DFT results

* inverse Heusler CoFe2Ge, gallium replacing cobalt, 1/8 substitution: DFT-PBEsol lattice parameter a 5.660 angstrom, mean dopant–neighbour distance over the 8 closest atoms 2.516 angstrom, change in average atomic volume 1.692 %
* Pt2Si3 (space group P63/mmc), gold replacing silicon (4-fold site), 1/18 substitution: DFT (r2SCAN) lattice parameter a 3.908 angstrom, cell length c 12.17 angstrom, mean dopant–neighbour distance over the 4 closest atoms 2.746 angstrom, change in average atomic volume 1.187 %
* Ir2Sc3Mg (space group P4/mmm): DFT (r2SCAN) lattice parameter a 3.128 angstrom, cell length c 11.89 angstrom, density 7.759 g cm⁻³, mean NN distance 2.815 angstrom, shortest interatomic distance d_min 2.741 angstrom
* thortveitite-type In2Ge2O7 (space group C2/m), platinum replacing indium, 1/6 substitution: DFT (r2SCAN) lattice parameter a 6.567 angstrom, unit-cell parameter b 8.875 angstrom, cell length c 4.932 angstrom, mean dopant–neighbour distance over the 6 closest atoms 2.140 angstrom, change in average atomic volume -1.249 %
* In2PdPtTi2 (space group P-6m2): DFT (r2SCAN) lattice parameter a 4.638 angstrom, cell length c 5.561 angstrom
* kesterite ZnCu2GeTe4, vanadium replacing germanium, 1/4 substitution: DFT (r2SCAN) lattice parameter a 6.003 angstrom, cell length c 12.07 angstrom, mean dopant–neighbour distance over the 4 closest atoms 2.640 angstrom, change in average atomic volume -0.073 %
* AuSnAs (space group P3m1), Al substituting for Sn, 1 in 9: DFT (r2SCAN) lattice parameter a 3.941 angstrom, cell length c 4.786 angstrom, mean dopant–neighbour distance over the 6 closest atoms 2.635 angstrom, change in average atomic volume -1.160 %
* CdHgZn6Se8 (space group P-42m), Sb substituting for Zn (site 1 of 3), 16.7% Sb: DFT (r2SCAN) lattice parameter a 5.797 angstrom, cell length c 12.29 angstrom, mean dopant–neighbour distance over the 4 closest atoms 2.864 angstrom, change in average atomic volume 6.510 %
* B2 ZnSc: DFT (r2SCAN) lattice parameter a 3.334 angstrom, density 4.944 g cm⁻³, mean NN distance 2.887 angstrom, shortest interatomic distance d_min 2.887 angstrom; vs measured: a = 3.35 Å (diffraction)
* AlMnSi (space group Pnma), indium replacing aluminum, 1/8 substitution: hybrid DFT (HSE06) lattice parameter a 6.032 angstrom, unit-cell parameter b 3.028 angstrom, cell length c 7.918 angstrom, mean dopant–neighbour distance over the 14 closest atoms 2.734 angstrom, change in average atomic volume 2.860 %
* Co2EuP2 (space group I4/mmm), nickel replacing cobalt, 1/10 substitution: DFT-PBEsol lattice parameter a 3.808 angstrom, cell length c 9.652 angstrom, mean dopant–neighbour distance over the 4 closest atoms 2.256 angstrom, change in average atomic volume 0.026 %
* BiAl2Pd9 (space group P4/mmm), copper replacing palladium (site 1 of 4), 1/36 substitution: DFT (r2SCAN) lattice parameter a 3.967 angstrom, cell length c 11.71 angstrom, mean dopant–neighbour distance over the 12 closest atoms 2.850 angstrom, change in average atomic volume -0.328 %